First-principles data

DFT-r2SCAN run on trigonal CuZrF6 (P-3, #147) finished: formation energy = -3.1 eV/atom
DFT-r2SCAN run on tetragonal Ag2CuPS4 (I-42m, #121) finished: formation energy = -0.3 eV/atom
DFT-PBEsol run on orthorhombic CaS2 (Pna2_1, #33) finished: formation energy = -1.4 eV/atom
DFT-PBEsol run on orthorhombic Ti3NbSi2 (Cmmm, #65) finished: formation energy = -0.7 eV/atom
rev-vdW-DF2 run on HgMnF6 (C2/m) finished: formation energy = -2.0 eV/atom
revTPSS run on NaBeP (P63/mmc) finished: formation energy = -0.5 eV/atom
rev-vdW-DF2 run on orthorhombic PbGeO3 (Pmmn, #59) finished: formation energy = -1.4 eV/atom
DFT-PBEsol run on IrGa (Pnma) finished: formation energy = -0.3 eV/atom [experiment: IrGa (Pm-3m): formation enthalpy -86.6 kJ/mol (298 K, direct synthesis calorimetry)]
DFT (LDA) run on cubic Mn6NiAl (Pm-3, #200) (remark: doubtful: it includes the strain energy of another functional's geometry) finished: formation energy = 0.7 eV/atom
DFT (LDA) run on PbZn7O8 (P3m1) (remark: doubtful: it includes the strain energy of another functional's geometry) finished: formation energy = -1.6 eV/atom
GAM run on orthorhombic MgMn3SeTe3 (Amm2, #38) (remark: not the ground state; doubtful: it includes the strain energy of another functional's geometry) finished: formation energy = -0.4 eV/atom
DFT-PBEsol run on rhombohedral Pt2Cu4Al (R3m, #160) finished: formation energy = -0.1 eV/atom